Calculated properties

zinc-blende GaSb(110) (F-43m, #216), d_slab = 4.4 Å by HSE06 hybrid DFT -> ionization energy 5.27 eV; vs observed: ionisation energy 4.91 eV ((110) face)
CrSBr (Pmmn, #59) by DFT-LDA -> volume 20.9 Å³ per atom
NiCdAl4 (C2/m, #12) by DFT (PBEsol) -> lattice constant a 7.155 Å, lattice constant b 4.139 Å, lattice constant c 7.463 Å, density 4.422 g/cm³, mean distance to the nearest neighbour 2.433 Å, mean distance from Ni to its 8 nearest neighbours 2.442 Å
ordered Mg0.25Zn0.75O(010) (Amm2, #38), d_slab = 11.5 Å by MACE-MPA-0 (machine-learned potential) (remark: doubtful: the cell's symmetry or starting geometry may have kept it from a lower structure) -> surface energy 2.27 J/m²
ordered GeS0.5Se0.5 (Pm, #6), free-standing 2D crystal, 2-layer by DFT-LDA -> cleavage energy 0.52 J/m²
ordered Sn0.5Si0.5O2(100) (I-4, #82), d_slab = 7.9 Å by r2SCAN meta-GGA -> electron affinity 4.96 eV
SnGe4STe4 (Cm, #8) by GLLB-SC -> hole mass (harmonic mean over directions) 0.173 m_e
HfVSe4 (P21/c) by DFT (PBEsol) -> magnetic moment 0.17 μB per atom
FeAsCl (Pmn21, #31) by PET-MAD-S 1.6 (machine-learned potential) -> volume 16.5 Å³ per atom
Co2NiSi6 (I4/mmm, #139) by DFT-LDA (remark: doubtful: it includes the strain energy of another functional's geometry) -> formation energy -0.48 eV per atom
K2O6BrCl (R3m, #160) by DFT-LDA -> electron effective mass 0.76 electron masses
CoNi3O4 (Cmmm, #65), Fe on the Co site, 1-in-4 replacement by r2SCAN meta-GGA (remark: doubtful: it includes the strain energy of another functional's geometry) -> substitution energy -1.18 eV
In2AlNAs2 (Imm2, #44), neutral vacancy on the N sublattice, 30-atom supercell, elemental reference states by DFT-LDA (remark: doubtful: it includes the strain energy of another functional's geometry) -> formation energy 0.71 eV
FeCoB (Ima2, #46) by DFT (PBEsol) -> formation energy -0.34 eV per atom
NbWS4 (P-6m2, #187), neutral vacancy on the W sublattice, 24-atom supercell, elemental reference states by r2SCAN+D3(BJ) (remark: doubtful: it includes the strain energy of another functional's geometry) -> formation energy 6.50 eV
SiS2, free-standing 2D crystal by DFT (PBEsol) -> lattice constant a 3.344 Å, height between the outermost atoms 2.706 Å
L10 PtPd (P4/mmm, #123), biaxially strained by -0.75% in the (001) plane by DFT (PBEsol) (remark: doubtful) -> density of states within about 0.4 eV of the Fermi level 1.591 states/eV per atom
HoBi(001) (Fm-3m, #225), d_slab = 6.3 Å by DFT (PBE) (remark: doubtful: the cells may be in different spin or electronic states, so their differences needn't come from the stated change) -> magnetic moment 1.97 μB per atom
YAlO3 perovskite, neutral Al antisite on the Y site, 40-atom supercell, elemental reference states by AM05 (remark: doubtful: it includes the strain energy of another functional's geometry) -> formation energy 3.84 eV
Li3Bi (P63/mmc), (0001) surface, 12.7 Å film by HSE06 hybrid DFT -> calculated band gap 1.17 eV; vs observed: bulk Li3Bi (Fm-3m): band gap 0.7 eV (thermal gap)
WC-type TaN(11-20), d_slab = 13.3 Å by DFT (PBE) -> density of states within about 0.2 eV of the Fermi level 0.383 states/eV per atom
TiTaC(11-20) (R3m, #160), d_slab = 7.7 Å by DFT (PBE) -> work function 2.83 eV
Na3Li2ReO6 (C2), Pb substituting for Na (site 3 of 3), 1 in 9 by DFT (PBEsol) (remark: doubtful) -> calculated widest gap near the Fermi level 1.472 eV
AlGa2N3 (P3m1, #156) by r2SCAN meta-GGA -> volume 11.1 Å³ per atom
InGaSeTe (Cm, #8), free-standing 2D crystal, layer count 1 by DFT-LDA -> cleavage energy 0.19 J/m²
HfSnGe2O8 (C2, #5) by r2SCAN meta-GGA -> lattice constant a 6.834 Å, lattice constant b 10.61 Å, lattice constant c 4.833 Å
ordered Mg0.5Zn0.5Se (P3m1, #156) by DFT (PBE) -> lowest optical phonon at the zone centre (negative if imaginary) 53.65 cm⁻¹
Sn3GeSSe7 (Pm), sheet, 1 layer by PBE0@PBE -> calculated band gap 1.84 eV
HfCoNiSi2(100) (I-4m2, #119), d_slab = 7.4 Å by SevenNet-l3i5 (machine-learned potential) -> surface energy 1.87 J/m²
lithium-intercalated graphite (LiC6), neutral O interstitial, supercell of 42 atoms by DFT (PBE) (remark: doubtful) -> density of states within about 0.4 eV of the Fermi level 0.144 states/eV per atom
ZnSiO3 (C2/m, #12) by rigid-ion Morse (force field) (remark: doubtful: it relaxed to a cell whose proportions differ from the given one's by over 8%; without LO-TO splitting) -> highest zone-center phonon 967 cm⁻¹
dhcp Cu(0001), d_slab = 6.2 Å by EAM (force field) -> surface energy 1.17 J/m²; vs observed: Cu (phase not stated): mean surface energy 1.72 J/m² (at the melting point)